Computed values

Compound	Symmetry	Case	Functional	Remark	Result	measured
Nb3MoCo8	P3m1, No. 156	Cu substituting for Co (CuCo) (site 4 of 4), 4.17% Cu doping	DFT-HSE06	doubtful: the cell isn't fully relaxed	density of states within about 0.4 eV of the Fermi level 0.448 states/eV per atom; spin polarisation near the Fermi level 7.21 %; net spin moment of the cell 53.95 μB; largest spin moment on one atom 2.244 μB	-
Ir3Rh3Ti2	Pmmm	-	DFT (LDA)	-	density of states within about 0.4 eV of the Fermi level 0.812 states/eV per atom	-
Pd4In3	R-3, No. 148	Zn substituting for In (ZnIn), 1-in-12 replacement	r2SCAN+rVV10	doubtful: it includes the strain energy of another functional's geometry	substitution energy 0.19 eV	-
VSiSb (100)	P4/nmm, No. 129	3.5 Å thick	DFT-r2SCAN	-	net magnetic moment 0.66 μB per atom	-
BaCaMg	I4mm, No. 107	Zn substituting for Mg (ZnMg), 1-in-9 replacement	DFT-PBEsol	-	substitution energy -0.15 eV	-
HgPbSSe	P2/m	-	DFT-HSE06	-	formation energy -0.33 eV per atom	-
BaPtGa (001)	P2_13, No. 198	6.8 Å thick	AM05	doubtful: it includes the strain energy of another functional's geometry	surface energy 0.89 J/m²	-
Ba4N2FBr	C2/m, No. 12	-	B3PW91	-	calculated band gap 2.38 eV	-
ordered Ir2Si0.5Ge0.5	Pmn2_1, No. 31	-	DFT (LDA)	-	density of states within about 0.4 eV of the Fermi level 0.535 states/eV per atom	-
Hf3ZrS8	R-3m	sheet, 1 layer	HSE06+D3	-	electron affinity 4.98 eV	-
NbPd14Zn	P4/mmm, No. 123	Li substituting for Pd (LiPd) (site 1 of 5), 1-in-28 replacement	DFT-PBEsol	-	substitution energy -0.91 eV	-
Na4SnSe4	P-42_1c, No. 114	-	DFT-r2SCAN	-	lattice constant a 8.160 Å; lattice constant c 7.282 Å; density 3.607 g/cm³; mean distance to the nearest neighbour 2.708 Å; shortest distance between two atoms 2.542 Å	a = 8.167 Å (single crystal, 296 K, single-crystal X-ray diffraction); Na4SnSe4 (tetragonal): density 3.607 g/cm³ (single crystal, calculated from X-ray cell)
RbTcF6	R-3m	-	vdW-DF-C09	doubtful: the average over energy may be far from the value at the Fermi level itself, and can even change the other way	density of states within about 0.4 eV of the Fermi level 1.032 states/eV per atom	-
Pb5CdSe6 (010)	C2/m, No. 12	6.4 Å thick	DFT-PBEsol	-	surface energy 0.56 J/m²	-
Ti2BN (100)	Cmcm, No. 63	7.8 Å thick	SevenNet-l3i5 (machine-learned potential)	-	surface energy 2.74 J/m²	-
HfZr3Se8	R-3m	-	rVV10	doubtful: the gap is so narrow that the bands may be inverted	hole mass (harmonic mean over directions) 0.253 m_e	-
Ga5N3As2	C2, No. 5	-	PET-MAD-S 1.6 (machine-learned potential)	-	volume 15.2 Å³ per atom	-
Hf3S2SeTe3	Cm, No. 8	-	r2SCAN+D3(BJ)	-	lattice constant a 14.93 Å; lattice constant b 3.811 Å; lattice constant c 9.151 Å	-
SrTiSi2O7	Cmcm, No. 63	Sb substituting for Si (SbSi), 1-in-8 replacement	WC	doubtful: it includes the strain energy of another functional's geometry	substitution energy 6.50 eV	-
LaBrI2 (001)	P2_1/m, No. 11	22.5 Å thick	DFT-HSE06	-	mean distance to the nearest neighbour 3.195 Å; distance between the film's outermost nuclei 21.84 Å; shortest distance between two atoms 3.075 Å	-
NbPt2	Immm	Bi substituting for Nb, 1 in 9	mBEEF	doubtful: it includes the strain energy of another functional's geometry	substitution energy 3.52 eV	-
Rh4Co (10-11)	R-3m, No. 166	9.2 Å thick	DFT-r2SCAN	-	net magnetic moment 0.64 μB per atom	-
Tl4InBr5 (100)	I4/m, No. 87	15.5 Å thick	HSE12s+SOC	-	ionization potential 5.56 eV	-
CaAu2GaAl	I-4m2	(100) surface, 4.1 Å film	DFT-r2SCAN	-	mean distance to the nearest neighbour 2.628 Å; distance between the film's outermost nuclei 2.354 Å; shortest distance between two atoms 2.509 Å	-